hR24-WB3 in R-3m | RPA@r2SCAN | energy of formation -0.28 eV per atom
Cd3S4TeZn2 in Imm2 | r2SCAN | energy of formation -0.79 eV per atom
Nb2Se3Te5W2 in Pm | optB88-vdW | energy of formation -0.42 eV per atom
HfTiAu2 in P4mm | OFR2 | energy of formation -0.52 eV per atom
Li2Ag2TiS4 in C222 | HSE06 | energy of formation -0.92 eV per atom
dimolybdenum nitride (Mo2N) in P-31m | LAK | energy of formation -0.26 eV per atom [expt.: Mo2N (phase not stated): formation enthalpy -19.5 kcal/mol (298.15 K, combustion calorimetry)]
Nb2AlSb3 in P-4m2 | optB88-vdW | energy of formation -0.26 eV per atom
As2Ga2In3P3 in R3m | r2SCAN | energy of formation -0.37 eV per atom
Sc2NiAg in P4/mmm | HSE06 (remark: doubtful: it includes the strain energy of another functional's geometry) | energy of formation -0.40 eV per atom
Au3Ti in Pm-3m | LDA | energy of formation -0.12 eV per atom
Al3CuGa2Y3 in P-62m | PET-OMAD-S (machine-learned potential) | energy of formation -0.63 eV per atom
Ti2ZnSn in I-4m2 | PET-OMat-S (machine-learned potential) | energy of formation -0.23 eV per atom
half-Heusler GeIrNb | optB88-vdW | energy of formation -0.57 eV per atom
BaAg3Ge in I4mm | WC | energy of formation -0.27 eV per atom
Bi3GaSe6 in R3m | PET-OMAD-S+D3(BJ) (machine-learned potential) | energy of formation -0.38 eV per atom
Cu6SSe3 in R3 | r2SCAN | energy of formation -0.17 eV per atom
CsSbZn in P-6m2 | r2SCAN | energy of formation -0.51 eV per atom
C4VW3 in Pmm2 | PET-OMat-S (machine-learned potential) | energy of formation -0.20 eV per atom
MoAgNi2 in Pmm2 | PBEsol | energy of formation 0.23 eV per atom
Al3GaIn4Sb8 in I-4m2 | LDA (remark: doubtful: it includes the strain energy of another functional's geometry) | energy of formation -0.10 eV per atom
VB2 in R-3m | r2SCAN | energy of formation -0.68 eV per atom [expt.: VB2 (P6/mmm): formation enthalpy -203.7 kJ/mol (298 K, phase equilibria)]
CsLiTeBr4Cl2 in C2 | LAK (remark: doubtful: it includes the strain energy of another functional's geometry) | energy of formation -1.30 eV per atom
Cd2Mg2SeTe3 in R3m | r2SCAN+D3(BJ) (remark: doubtful: it includes the strain energy of another functional's geometry) | energy of formation -0.85 eV per atom
HfZrCN in P-6m2 | r2SCAN | energy of formation -1.37 eV per atom
HLaSeTe in Pm | r2SCAN (remark: doubtful: it includes the strain energy of another functional's geometry) | energy of formation -1.25 eV per atom
Cl6KNa2Y in R3 | PET-OMAD-S (machine-learned potential) | energy of formation -2.08 eV per atom
Ba7CaCd2 in P1 | PBEsol | energy of formation -0.12 eV per atom
GaS in P63/mmc, started as NiAs type | HSE06+D3(BJ) (remark: doubtful: it includes the strain energy of another functional's geometry) | energy of formation -0.48 eV per atom [expt.: GaS (hexagonal, P63/mmc): formation enthalpy -209.2 kJ/mol (298 K)]
MgGeSb2 in I-42d | r2SCAN | energy of formation -0.13 eV per atom
S2V3 in I4/mmm | r2SCAN+rVV10 | energy of formation -0.89 eV per atom
AuTiZn2 in F-43m | r2SCAN | energy of formation -0.28 eV per atom
CsMgAgTe2 in I-4m2 | PBEsol+SOC (remark: doubtful: it includes the strain energy of another functional's geometry) | energy of formation -0.77 eV per atom